Calculated properties

trigonal ordered In0.5Ga0.25Al0.25Sb in P3m1, no. 156, (11-20) plane strained biaxially by -1.2% by PBE -> lattice constant a 4.500 Å, lattice constant c 14.78 Å, density 5.159 g/cm³, mean distance to the nearest neighbour 2.738 Å, shortest distance from Al to its first shell of neighbours 2.686 Å, longest distance from Al to its first shell of neighbours 2.742 Å
tetragonal Mo2BaAs2 in I4/mmm, no. 139 by r2SCAN -> density of states within about 0.2 eV of the Fermi level 0.540 states/eV per atom
rhombohedral ordered ScIn0.5Al0.5O3 in R3, no. 146 by LDA (remark: doubtful: it includes the strain energy of another functional's geometry) -> formation energy -3.20 eV per atom
Pd2Ni2GeSi3 in Pm by MACE-MPA-0 (machine-learned potential) -> shear modulus (Hill average) 63.83 GPa, Young's modulus (Hill average) 167.6 GPa, Poisson's ratio (Hill average) 0.312, longitudinal speed of sound in a polycrystal 5.640 km/s, transverse speed of sound in a polycrystal 2.946 km/s, elastic Debye temperature 409.6 K
orthorhombic ordered W0.75Mo0.25O3 in Pmmm, no. 47 by PBE (remark: doubtful) -> hole mass (harmonic mean over directions) 1.917 m_e
trigonal Te2MoO9 in P-3m1, no. 164, under 9 GPa by PBEsol -> computed band gap 0.86 eV
hexagonal ordered Pd2Ge0.5Si0.5 in P-6, no. 174 by PBEsol -> volume 14.3 Å³ per atom
Ca in Im-3m by PET-MAD-S 1.6 (machine-learned potential) -> shear modulus (Hill average) 8.33 GPa, Young's modulus (Hill average) 21.85 GPa, elastic constant C11 22.06 GPa, elastic constant C12 17.94 GPa, elastic constant C44 19.01 GPa, Poisson's ratio (Hill average) 0.311; vs expt.: Ca (Fm-3m): Poisson's ratio 0.31 (polycrystal, 295 K); Ca (fcc (A1), Fm-3m): Young's modulus 19.52 GPa (348 K); Ca (α (A1), Fm-3m): shear modulus 7.9 GPa (298 K)
tetragonal ordered Sr0.5Ca0.5RuO3 in I-42m, no. 121, -1.5% strain applied along the [100] axis by PBE -> lattice constant c 8.029 Å, density 5.885 g/cm³, mean distance to the nearest neighbour 2.094 Å, shortest distance from Sr to its first shell of neighbours 2.563 Å, longest distance from Sr to its first shell of neighbours 2.765 Å, mean transverse strain 0.487 %
Fe6PtNi5 in P4/mmm, -1.6% uniaxial strain along [110] by PBE -> magnetic moment 1.64 μB per atom
tetragonal Pt3Pd3CoMn in P-4m2, no. 115, in the MnCoPd3Ni3 lattice by PBEsol -> mean distance to the nearest neighbour 2.595 Å, mean distance from the Pt site to its 12 nearest neighbours 2.602 Å
trigonal ordered In0.5Ga0.5P in P3m1, no. 156, shear strain of +1.8% between the [1-100] and [11-20] directions by GW (G0W0 from PBEsol) -> computed band gap 1.29 eV; vs expt.: unstrained In0.5Ga0.5P (alloy, F-43m): band gap 1.85 eV (direct)
InGaS3 in Cm, +0.75% biaxial strain in the (010) plane by PET-MAD-S 1.6+D3(BJ) (machine-learned potential) -> energy relative to the unstrained cell 0.923 meV/atom, mean in-plane stress, positive in tension 0.923 GPa
Pb3ZrTi2O9 in Pmm2 by PBEsol (remark: doubtful) -> hole mass (harmonic mean over directions) 0.508 m_e
Fe2As in P4/nmm by LAK -> magnetic moment 0.00 μB per atom
Nb3Te4 in P63/m, -1% uniaxial strain along [1-100] by r2SCAN -> lattice constant c 3.672 Å, density 7.118 g/cm³, mean distance to the nearest neighbour 2.802 Å, shortest distance from Nb to its first shell of neighbours 2.784 Å, longest distance from Nb to its first shell of neighbours 3.038 Å, mean transverse strain 0.273 %; vs expt.: unstrained Nb3Te4 (P63/m): a = 10.671, c = 3.647 Å